Q: What does HSE12 give for a neutral S vacancy (site 3 of 5) in a sheet of Sn2PtS5Se (27-atom cell) (remark: doubtful)?
A: The E_vac − E_VBM is 6.3 eV.

Task: estimate the PBEsol result for Cs4SeSO6 (P3m1, #156).
Answer: mean atomic volume 24 Å³ per atom

Task: estimate the LDA result for Si (010) (P21/m, #11) (3.8 Å film, hydrogen-capped).
Answer: conduction band minimum below the vacuum level 2.9 eV

Task: estimate the SevenNet-l3i5 (machine-learned potential) result for Ga5PAs4 (I-4m2).
Answer: lowest zone-center optical phonon frequency (negative if imaginary) 58.03 1/cm

Task: estimate the PBEsol result for the (001) surface of CeSb (Fm-3m) (15.7 Å film) (remark: doubtful).
Answer: workfunction 3.6 eV

Task: estimate the v2-sregTM result for S substituting for B in MoB3 (R-3m) (1 in 24).
Answer: near-Fermi-level density of states (DOS, window half-width ≈ 0.4 eV) 0.245 states/eV per atom

Task: estimate the r2SCAN+D3(BJ)+SOC result for the neutral Rh vacancy (VRh) in YTi2Rh2 (I4/mmm, #139) (25-atom cell, from the pure elements) (remark: doubtful: it includes the strain energy of another functional's geometry).
Answer: defect formation enthalpy ΔHf 3.8 eV

Q: What does PBEsol give for Fe2Pt2Cu3Ni3 (Pm, #6)?
A: The E_f is 0.0 eV per atom.

Q: What does PET-OMAD-S (machine-learned potential) give for a neutral Ag vacancy in Ta2AgAl3 (P63/mmc) (36-atom cell, from the pure elements)?
A: The defect formation enthalpy ΔHf is 0.8 eV.

Task: estimate the HSE06 result for LaZrNbN3 (P21/m, #11).
Answer: near-Fermi-level density of states (DOS, window half-width ≈ 0.4 eV) 0.255 states/eV per atom

Q: What does PBEsol give for a F dopant on an O site (FO) (4-fold site) in CaCuPtO4 (Imma, #74) (1 in 16)?
A: The net spin magnetisation per cell is 3.001 μB and the max. atomic spin moment ms is 0.464 μB.

Task: estimate the HSE06 result for the (001) surface of PtCu4 (I4/m) (7.4 Å film) (remark: doubtful: the k-mesh, or the interpolation on it, may be too coarse).
Answer: workfunction 4.6 eV

Task: estimate the r2SCAN+SOC result for a neutral Ag interstitial defect (Ag_i) in cubic BaSi2 (48-atom cell, Ba-rich) (remark: doubtful: it includes the strain energy of another functional's geometry).
Answer: defect formation enthalpy ΔHf 2.5 eV

Q: What does PBEsol give for Mg4Cd2Y3Ag3 (Imm2, #44)?
A: The longitudinal wave speed cL in a polycrystal is 4.088 km/s, the speed of sound (shear waves, polycrystal) is 2.156 km/s and the θD from the mean sound velocity is 260.1 K.

Task: estimate the PBEsol result for La2NiS (001) (Cmcm, #63) (8.2 Å film).
Answer: ⟨dNN⟩ 2.703 angstrom, geometric slab thickness excluding atomic radii 6.254 angstrom and separation of the closest pair of atoms 2.396 angstrom

Q: What does r2SCANh give for RbUO3 (Pm-3m, #221)?
A: The calculated energy separation between the highest filled and lowest empty states is 2.605 eV and the max. atomic spin moment ms is 0.892 μB.
Experimentally, RbUO3 (Pm-3m) has an ordered moment of 0.2 μB (for U, low-temperature neutron powder diffraction).